Calculated properties

Formula	Symmetry	System	Functional	Remark	Result	experiment
B6Cr2Li	P6/mmm, hexagonal	-	DFT-PBEsol	-	net spin moment 0.00 Bohr magnetons per atom	-
ilmenite-type magnesium metatitanate	-	-	r2SCAN+U	-	mean atomic volume 10.3 Å³/atom	volume = 10.26 Å³/atom (diffraction)
(001) Cu4Zn5 surface	P4/mmm, tetragonal	-	r2SCAN+rVV10	-	E_surf 0.95 J m⁻²	-
(21-30) CaTe5Zn4 surface	P3m1, trigonal	-	r2SCAN+rVV10	-	E_surf 0.35 J m⁻²	-
(0001) Cu2Li5Si2 surface	P-3m1, trigonal	-	DFT-r2SCAN	-	r2SCAN E_ads(H2O, molecular) -0.56 eV	-
MgCd3Te4	Amm2	interstitial H	r2SCAN+rVV10	-	E_b of one added H atom -1.93 eV; effective volume of one added hydrogen atom 3.0 Å^3; Δμ_tot of the cell upon incorporation of a single H atom 1 μ_B	-
Ni7Ir3	C2/m	-	DFT-r2SCAN	79% if the elements aren't told apart	Wulff area ratio A_{hkl}/A_total for the dominant form 40 %	-
Ba4In2O	I4_1/amd, tetragonal	-	r2SCAN+rVV10	-	net spin moment 0.00 Bohr magnetons per atom	-
CeIn4RhSb	P4/mmm, tetragonal	-	r2SCAN+rVV10	-	density ρ 8.27 g/cc; decomposition energy (negative if stable) 25 meV/atom; cohesive energy of the solid 3.96 eV atom⁻¹; density of states at the Fermi level 0.52 per eV per atom	-
SrErF5	P21/c	-	r2SCAN+rVV10	4f moments left out	net spin moment 0.00 Bohr magnetons per atom	-
Nb4MoSn2Si	I4/mcm	(110) surface	BEEF-vdW, on RPBE's structures	-	E_ads(H) from BEEF-vdW -0.89 eV	-
zinc(II) oxide (ZnO)	-	Ni at the Zn position	the study of a defect in HSE06 (in r2SCAN's lattice, along one configuration coordinate)	-	HSE06-calculated defect emission bandwidth (FWHM) at T = 300 K 0.68 eV; HSE06 Huang–Rhys factor S 13.6	-